Computed values

Q: What does DFT (PBEsol) give for Mo incorporated on the Ti sublattice in Al1 C1 Ta1 Ti1 (space group P-3m1) (1 in 8)?
A: The density of states within about 0.4 eV of the Fermi energy is 0.358 states/eV per atom.

Task: estimate the DFT (PBEsol) result for ordered Si0.25Ge0.75O2 (space group C2).
Answer: unit-cell parameter a 7.067 Å, length of lattice vector b 7.058 Å and unit cell dimension c 7.091 Å

Q: What does MACE-MPA-0+D3(BJ) (machine-learned potential) give for an ultrathin sheet of Pt1 S2 Se2 Sn1 (space group Pm) (1 layer)?
A: The cleavage energy is 0.47 J m⁻².

Q: What does DFT (PBEsol) give for bct In(001) (9.0 Å film)?
A: The density of states within about 0.2 eV of the Fermi energy is 0.490 states/eV per atom.

Task: estimate the vdW-DF-C09 result for Sb substituting for Mg in MgZnSe2 (space group P63mc) (25% Sb).
Answer: computed energy of the lowest unoccupied state relative to the highest occupied state 0.000 eV

Task: estimate the DFT (PBE) result for ordered Sn0.5Ge0.5O2(100) (space group Cmmm) (6.5 Å film) (remark: doubtful: it includes the strain energy of another functional's geometry).
Answer: E_surf 0.84 J m⁻²

Task: estimate the DFT (PBEsol) result for O substituting for N in Hf3AlN (space group Cmcm) (1 in 6).
Answer: unit-cell parameter a 3.285 Å, length of lattice vector b 11.25 Å, unit cell dimension c 8.808 Å, mean dopant–neighbour distance over the 6 closest atoms 2.255 Å and volumetric strain based on volume per atom -0.208 %

Task: estimate the DFT (PBE) result for Fe1 La2 O6 Sc1(11-20) (space group P-6m2) (7.6 Å film) (remark: not the ground state).
Answer: ionization energy 3.20 eV

Q: What does PBEsol+D3 give for a neutral Al vacancy (site 2 of 2) in Al2 Ga3 In1 N6 (space group Cm) (36-atom cell)?
A: The total magnetization of the cell is 2.989 μB and the maximum atom-resolved spin moment is 0.240 μB.

Task: estimate the HSE06 hybrid DFT result for Li1 Na1 O6 Ta2 (space group R3).
Answer: computed energy band gap 4.75 eV

Task: estimate the DFT (PBEsol) result for the (110) surface of Mo2Pt3Pd (space group Pmm2) (9.0 Å film).
Answer: E_vac − EF 5.27 eV

Q: What does DFT (PBEsol) give for Br1 Cl1 Cs2 O6 (space group Cm)?
A: The low-frequency dielectric constant is 6.1.

Q: What does r2SCAN meta-GGA give for Ir5 Ru1(010) (space group C2/m) (4.0 Å film) (remark: doubtful: it includes the strain energy of another functional's geometry)?
A: The E_surf is 3.08 J m⁻².

Q: What does MACE-MPA-0 (machine-learned potential) give for In1 O3 Sc1 (space group C2/m)?
A: The Hill shear modulus is 46.94 GPa, the E_VRH is 126.0 GPa, the max. Γ phonon freq. (computed cell) is 619.5 cm^-1, the isotropic Poisson ratio (VRH) is 0.342, the isotropic aggregate VP is 6.065 km/s and the polycrystalline transverse sound velocity is 2.973 km/s.

Task: estimate the HSE06@PBE result for a neutral S vacancy (site 3 of 7) in ordered WSe0.25S1.75 (space group Cm) (24-atom cell).
Answer: computed largest spacing between adjacent energy levels near the Fermi level 0.855 eV and computed energy of the lowest unoccupied state relative to the highest occupied state 0.855 eV

Q: What does DFT (PBEsol) give for the (100) surface of Sr2Ca2SiGe (space group Pmn21) (9.8 Å film)?
A: The E_surf is 0.78 J m⁻².

Task: estimate the rev-vdW-DF2 result for B2 HfCo(110) (space group Pm-3m) (13.2 Å film) (remark: not the ground state).
Answer: E_vac − EF 4.20 eV

Experiment gives Co3 La2 (Cmce) a volume of 19.59 Å³/atom (diffraction).
Task: estimate the PET-OMat-S (machine-learned potential) result for Co3 La2 (space group Cmce).
Answer: volume per atom 19.1 Å^3/atom

Task: estimate the PBE+D3(BJ) result for Li1 N3 Si2(110) (space group Cmc21) (9.1 Å film).
Answer: ionization energy 5.64 eV

Task: estimate the r2SCAN meta-GGA result for B1 P1 Ta2(11-20) (space group R-3m) (6.7 Å film).
Answer: E_vac − EF 4.50 eV

As measured, S1 Se1 Ta1 (1T, P-3m1) has a band gap of 0 eV (a metal, no gap).
Task: estimate the PBE+D3(BJ) result for S1 Se1 Ta1 (space group P21/m).
Answer: computed energy band gap 0.00 eV

Task: estimate the r2SCAN meta-GGA result for ordered ZnS0.6Te0.4(100) (space group C2) (8.9 Å film).
Answer: electron affinity χ 3.96 eV

Task: estimate the DFT-LDA result for the (010) surface of AlNbO4 (space group Cmmm) (12.9 Å film).
Answer: mean NN distance 1.892 Å, film thickness measured between the outermost atomic centers 12.35 Å and minimum interatomic distance 1.821 Å

Task: estimate the DFT (PBE) result for Au1 Pt1 (space group P4/mmm).
Answer: density 19.48 g/cm³, mean NN distance 2.853 Å, average distance from Pt to its 12 nearest neighbors 2.870 Å and average distance from Au to its 12 nearest neighbors 2.870 Å

As measured, undoped LiBO2 (P21/c) has an optical gap of 7.56 eV (vacuum-UV transmission cutoff).
Q: What does DFT (PBEsol) give for a neutral O vacancy in LiBO2 (space group I-42d) (32-atom cell)?
A: The computed largest spacing between adjacent energy levels near the Fermi level is 5.024 eV and the computed energy of the lowest unoccupied state relative to the highest occupied state is 5.024 eV.

Task: estimate the DFT (PBE) result for the (001) surface of pyrite-type OsS2 (space group Pa-3) (5.7 Å film).
Answer: computed minimum vertical band gap 0.545 eV

Task: estimate the DFT (PBEsol) result for beta-Ge3N4(0001) (space group P63/m) (4.6 Å film).
Answer: ionization energy 6.14 eV

Task: estimate the r2SCAN meta-GGA result for Al4 As2 N1 Sb1 (space group Pmm2) (remark: doubtful: the gap is so narrow that the bands may be crossed or inverted).
Answer: computed energy band gap 0.08 eV

Task: estimate the DFT (PBE) result for S2 Sc2 Se1(100) (space group I-4m2) (3.8 Å film).
Answer: ionization energy 5.95 eV

Task: estimate the DFT-LDA result for the (001) surface of Pt2Mo-type VNi2 (space group Immm) (11.1 Å film).
Answer: mean NN distance 2.446 Å, film thickness measured between the outermost atomic centers 9.784 Å and minimum interatomic distance 2.440 Å

Task: estimate the DFT (PBEsol) result for Fe1 Mn1 S1 Se1(11-20) (space group R3m) (7.0 Å film) (remark: doubtful).
Answer: density of states within about 0.2 eV of the Fermi energy 0.749 states/eV per atom, spin polarization P close to the Fermi level -9.67 % and maximum atom-resolved spin moment 3.138 μB

When TiO2 (rutile, P42/mnm) is measured, the mean surface energy is 2.2 J/m² (calorimetry).
Task: estimate the r2SCAN meta-GGA result for TiO2-II(100) (9.1 Å film) (remark: doubtful: it includes the strain energy of another functional's geometry).
Answer: E_surf 1.54 J m⁻²